Calculated properties

With revPBE+D3(BJ), we obtain for Br₂Cs₂I₄PbSn (Pmmm) a hole mass (harmonic mean over directions) of 0.066 m_e.
With DFT (LDA), we obtain for rock-salt ScN (Fm-3m) (remark: doubtful: it includes the strain energy of another functional's geometry) a formation energy of -2.35 eV/atom. In experiments on it, the formation enthalpy is -75 kcal/mol (298 K).
Calculations on the point defect V_Ga[0] (site 1 of 3) in AlAs₂Ga (P3m1) (36-atom cell) with DFT-PBE (remark: doubtful) yield a theoretical widest gap near the Fermi level of 0.339 eV.
With r2SCAN+D3(BJ), we obtain for AlGa₄Sb₅(112̄0) surface (R3m) (6.6 Å film) an electron affinity of 4.58 eV.
Calculations on a two-dimensional structure of GaInSe₃ (R3m) (2 layers) with PBE+D3(BJ) (remark: doubtful) yield a work function of 6.14 eV.
With DFT-PBEsol, we obtain for a thin (101)-oriented layer of LiMgN (about 12 Å thick, with Cu for the outermost Li) a theoretical band gap of 1.17 eV.
Calculations on the (100) surface of InAl2Sb3 (I-4m2) (4.4 Å film) with r2SCAN+D4 yield an electron affinity of 3.68 eV.
With PW91, we obtain for the point defect Ni_Cu (site 1 of 2) in CaCu₂Se₄Sn (I4̄) (1 in 8) a net spin moment of the cell of 1.074 μB and a largest spin moment on one atom of 0.763 μB.
Calculations on hexagonal close-packed Os with DFT-PBE yield a density of states within about 0.4 eV of the Fermi level of 0.604 states/eV per atom.
Calculations on AlBN₂(112̄0) surface (P3m1) (7.1 Å film) with DFT-PBEsol yield an electron affinity of 2.55 eV.
With DFT-PBEsol, we obtain for the (0001) surface of alpha-quartz SiO2 (P3221) (5.4 Å film) a surface energy of 2.39 J/m2. In the lab, SiO2 (quartz, P3121) shows a mean surface energy of 0.78 J/m² (powder).
Calculations on a neutral C interstitial in C (Fd-3m) (54-atom cell, from the pure elements) with SevenNet-l3i5 (machine-learned potential) yield a formation energy of 8.93 eV.
With WC, we obtain for HfO₄W(010) surface (Pmmm) (17.1 Å film) a density of states within about 0.2 eV of the Fermi level of 0.636 states/eV per atom.
With PET-MAD-S 1.6+D3(BJ) (machine-learned potential), we obtain for Hf2SeS3 (Cm) a formation energy of -1.81 eV/atom.
With PET-OMAD-S (machine-learned potential), we obtain for GeSi₃W₂(010) surface (Amm2) (4.6 Å film) a surface energy of 2.09 J/m2.
With vdW-DF, we obtain for the point defect Zn_Hg in BiCaHg (F4̄3m) (1 in 8) a density of states within about 0.4 eV of the Fermi level of 0.518 states/eV per atom.
With rev-vdW-DF2, we obtain for a two-dimensional structure of NiO₃P (C2/m) (1 layer) (remark: not the ground state) a cleavage energy of 0.36 J/m2.
With DFT-PBEsol, we obtain for the point defect Ti_Hf[0] (site 1 of 3) in GeHf₄O₁₆SiTi₂ (P4̄m2) (24-atom cell, from the pure elements) (remark: doubtful) a formation energy of 3.00 eV.
With rSCAN, we obtain for the point defect V_Ge[0] in GeN₄Si₂ (Imma) (28-atom cell) a net spin moment of the cell of 4 μB and a largest spin moment on one atom of 0.448 μB.
Calculations on BGaP₂(112̄0) surface (R3m) (7.1 Å film) with DFT-PBEsol yield an ionization potential of 5.39 eV.
With RPBE, we obtain for the point defect F_O (3-fold site) in O₂Ti (Pnma) (12.5% F) (remark: doubtful: the moment doesn't fit the electron count, so bands are partly filled on this k-mesh) a net spin moment of the cell of 0.750 μB and a largest spin moment on one atom of 0.331 μB.
With DFT-PBEsol, we obtain for a sheet of SnGeS4 an electron affinity of 5.54 eV.
Calculations on a two-dimensional structure of GeSb₄SnTe₈ (C2/m) (1 layer) with rev-vdW-DF2 yield an electron affinity of 4.38 eV.
Calculations on Ge₂HfO₈Ti (I4̄) with r2SCAN+D3(BJ)-ATM yield a formation energy of -2.66 eV/atom.
Calculations on rock-salt FRb(001) surface (17.2 Å film) with DFT-PBEsol yield an ionization potential of 5.40 eV.
With DFT-PBEsol, we obtain for the (001) surface of W3Mo2 (C2/m) (5.0 Å film) a work function of 3.92 eV.
Calculations on C₂TaTi(110) surface (P4/mmm) (13.3 Å film) with optB88-vdW yield a density of states within about 0.2 eV of the Fermi level of 0.314 states/eV per atom.
With DFT-PBE, we obtain for the point defect V_N[0] (next to 2 Hf and 4 Ti) in HfNTi (Cmmm) (24-atom cell) a density of states within about 0.4 eV of the Fermi level of 0.584 states/eV per atom.
With DFT-r2SCAN, we obtain for a neutral N interstitial in InGaAl2N4 (P-42m) (32-atom cell) a net spin moment of the cell of 1 μB and a largest spin moment on one atom of 0.377 μB.
Calculations on the point defect Cd_Ga in AlCu₂GaO₄ (P3̄m1) (1 in 4) with DFT-PBEsol yield a theoretical widest gap near the Fermi level of 1.289 eV and a theoretical gap between filled and empty levels of 0.000 eV. In the lab, undoped CuAl0.5Ga0.5O2 (alloy, R-3m) shows a band gap of 2.84 eV (optical absorption).
Calculations on the point defect Cd_Zn[0] (site 2 of 2) in CdO₂Zn (P3m1) (32-atom cell, from the pure elements) with PET-OMat-S (machine-learned potential) yield a formation energy of 0.80 eV.
Calculations on C₄Sn₃Zr (P4̄3m) with WC yield a hole mass (harmonic mean over directions) of 0.707 m_e.